Computed values

Calculations on Zn3Si2As6H4 (No. 43) with r2SCANh yield a computed E_g (direct) of 2.31 eV and a ρ of 4.24 g/cc.
With r2SCAN+rVV10, from the optical spectrum, we obtain for GeTeCl2 (P21/m) a Drude plasma frequency of 2.20 eV.
With LDA, we obtain for InBi2 (P-3m1) a computed band gap E_g of 0.00 eV.
With strained cells' levels (r2SCAN, without spin-orbit coupling), we obtain for ordered GeSiBr0.5Cl0.5 (No. 164) (temperature: 300, bands: hse06, carriers: electrons, doping: 19) an electron deformation potential of 5.4 eV.
Calculations on Al2CN (No. 115) with r2SCAN yield a degree of current spin polarization (negative when minority-spin dominated) of 0.00 %, a smallest principal plasma frequency of 0.46 eV, a max. eigenvalue of the ω_p tensor of 6.33 eV, a ρλ figure of merit of 14.6 10⁻¹⁶ Ω m², a ρλ along the best axis of 9.8 10⁻¹⁶ Ω m² and a root-mean-square band velocity at E_F of 7.93 10⁵ m/s.
With r2SCAN, from the Fermi surface, we obtain for B2 ZrZn a direction-averaged plasma frequency of 1.90 eV.
With r2SCAN, we obtain for ScGa3O6 (No. 146) a computed band gap E_g of 4.05 eV.
Calculations on Li2CuVS4 (No. 28) with r2SCAN yield an average volume per atom of 23.4 A^3/atom.
With r2SCAN, from the Fermi surface, we obtain for Nb6Si5 (No. 72) a direction-averaged plasma frequency of 2.51 eV.
With r2SCAN+U, we obtain for Cu4Ti3O8 (No. 155) a net magnetization of 0.00 μB/atom.
With r2SCAN+rVV10, we obtain for sodium hydride (No. 225) a ΔH_f of -0.30 eV per atom. Measurements on it find a formation enthalpy of -56.3 kJ/mol (at 298 K, from a table of selected values).
Calculations on ZrW2N4 (No. 9) with HSE06 yield a computed E_g (direct) of 1.57 eV.
With HSE06, we obtain for KMg2BiSe (No. 10) a computed E_g (direct) of 1.24 eV.
Calculations on RbCuTe2Se2 (P212121) with r2SCAN yield an average volume per atom of 31.2 A^3/atom.
Calculations on Ba2AuSn16 (No. 227) with r2SCAN yield an average volume per atom of 36.8 A^3/atom.
With r2SCAN+rVV10, we obtain for Au2SbAsTe2 (No. 4) a ΔH_f of -0.04 eV per atom.
Calculations on Li3CrF6 (P21/c) with harmonic phonons (r2SCAN+U, with PBEsol+U's Born charges) yield a lowest q = 0 optical phonon wavenumber at the r2SCAN+U level (negative for an unstable mode) of 36 cm^-1, a highest zone-centre mode frequency from r²SCAN+U, neglecting LO–TO splitting of 589 cm^-1, a lowest vibrational frequency among modes that double the unit cell (r2SCAN with Hubbard U, negative for an unstable mode) of 41 cm^-1, a largest imaginary phonon frequency (r2SCAN+U, reported as negative, 0 if none) of 0 cm^-1, a maximum phonon frequency ω_max calculated with r²SCAN+U of 669 cm^-1 and a r²SCAN+U mean phonon frequency ⟨ω⟩ of 315 cm^-1.
With r2SCAN, we obtain for LaYO2(O2) (No. 8) a computed band gap E_g of 4.11 eV.
Calculations on Mo7Re4RuAl2 (No. 123) with r2SCAN yield an average volume per atom of 15.0 A^3/atom.
With r2SCAN, we obtain for PbTe2 (Pa-3) a bulk modulus of 32 GPa.
With HSE06, we obtain for RbSnBi (No. 62) a computed band gap E_g of 1.36 eV.
Calculations on Sr2LaGeN (No. 62) (temperature: 300, bands: hse06, doping: 20) with r2SCAN's bands fitted to HSE06's (with spin-orbit coupling) yield a band gap (+) or band overlap (−) of the band structure used, in HSE06 with SOC of 0.69 eV.
With r2SCAN, we obtain for Rb2PtC2 (No. 91) (temperature: 300) a max. principal κ_L (300 K, BTE, r2SCAN) of 6.19 W/mK, a mean κ_lat at 300 K with no phonon–isotope scattering (r2SCAN phonon BTE) of 4.42 W/mK, a four-phonon scattering rate of heat-carrying phonons normalized to their total rate at 300 K (Boltzmann equation, r2SCAN functional) of 18.4 %, a thermal-conductivity-weighted median phonon mean free path at 300 K from r2SCAN BTE calculations of 11.0 nm, a κ_ph,a (300 K, r2SCAN BTE) of 6.19 W/mK and a κ_L along b at 300 K (r2SCAN, phonon BTE) of 6.19 W/mK.
Calculations on the (221) surface of MgMnB4 (Cmmm) with r2SCAN yield an E_surf of 2.13 J/m2.